{"formula": "NbAsP", "sg": "C2/m", "xc": "SevenNet-0 (machine-learned potential)", "mean atomic volume [Å3/atom]": 17.4}
{"formula": "aluminum phosphide", "sg": "P4₂/mnm", "xc": "PBEsol", "mean atomic volume [Å3/atom]": 21.4}
{"formula": "NaLiAg₂HfS₄", "sg": "P4̄2m", "case": "-1% biaxial strain parallel to (001)", "xc": "rev-vdW-DF2", "mean atomic volume [Å3/atom]": 24.6}
{"formula": "sodium fluoride", "sg": "P6₃/mmc", "xc": "PBEsol", "mean atomic volume [Å3/atom]": 15.0, "experiment": "NaF (Fm-3m): volume 12.44 Å³/atom (303 K, diffraction)"}
{"formula": "rhombohedral antimony telluride", "sg": "R3̄m", "case": "ε_[11̄00] = -0.8%, uniaxial", "xc": "optB88-vdW", "mean atomic volume [Å3/atom]": 33.4, "experiment": "unstrained Sb2Te3 (R-3m): volume 31.24 Å³/atom (diffraction)"}
{"formula": "Sc₇InO₁₂", "sg": "Pm", "xc": "r2SCAN+rVV10", "mean atomic volume [Å3/atom]": 10.4}
{"formula": "Ba₄MgSe₅", "sg": "R3̄m", "xc": "r²SCAN", "mean atomic volume [Å3/atom]": 33.1}
{"formula": "MgAl₂GeN₄", "sg": "I4̄", "xc": "PBEsol", "mean atomic volume [Å3/atom]": 11.1}
{"formula": "Ba2YO4", "sg": "I4/mmm", "xc": "SevenNet-0 (machine-learned potential)", "mean atomic volume [Å3/atom]": 19.0}
{"formula": "MnFeSn₂", "sg": "Fm3̄m", "xc": "r²SCAN", "mean atomic volume [Å3/atom]": 18.8}
{"formula": "Nb₅V₃Au₄", "sg": "P1", "xc": "r²SCAN", "mean atomic volume [Å3/atom]": 16.7}
{"formula": "monoclinic lithium manganese(III) oxide", "xc": "HSE06", "remark": "not the ground state", "mean atomic volume [Å3/atom]": 9.2, "experiment": "LiMnO2 (Pmmn): volume 9.26 Å³/atom (diffraction)"}